Calculated properties

AlCMoTa (P63mc) / GGA-PBEsol / V/N 14 A^3/atom
Ge2HfTi2V (P-4m2) / vdW-DF3-opt2 / V/N 16 A^3/atom
ordered Mg0.6Zn0.4Te (I-4m2) / GGA-PBEsol / V/N 31 A^3/atom
β-magnesium silicide, +1.5% (110) biaxial strain / PET-OMAD-S (machine-learned potential) / V/N 22 A^3/atom [measured: unstrained Mg2Si (Fm-3m): volume 21.34 Å³/atom (diffraction)]
cinnabar (mercury sulfide) (P3221), +0.8% (11-20) biaxial strain / HSE06+D3(BJ) / V/N 23 A^3/atom [measured: unstrained HgS (P3221): volume 23.55 Å³/atom (diffraction)]
Tl2BaSn2Te4 (C2/m), -1.5% uniaxial strain along [010] / r²SCAN / V/N 37 A^3/atom
AuIK2 (Fm-3m) / GGA-PBEsol / V/N 34 A^3/atom
CGeSi (P3m1) / GFN1-xTB (tight binding) / V/N 15 A^3/atom
AlAu4 (I4/m) / HISS / V/N 17 A^3/atom [measured: AlAu4 (P213): volume 16.59 Å³/atom (diffraction)]
Pd5TeY (P4/mmm) / HSE / V/N 18 A^3/atom
CrIrTe (Cmcm) / rVV10 / V/N 21 A^3/atom
C3Si2W (Imm2) / BEEF-vdW / V/N 11 A^3/atom
K2Ti2F4BrCl3 (I4mm) / SevenNet-0 (machine-learned potential) / V/N 22 A^3/atom
Ga3Al4P6As (R3m) / GFN1-xTB (tight binding) / V/N 22 A^3/atom
CrF6Y (R-3) / r²SCAN / V/N 17 A^3/atom
ordered Sr0.5Ca0.5O (P4/mmm) / r²SCAN+D3(BJ) / V/N 15 A^3/atom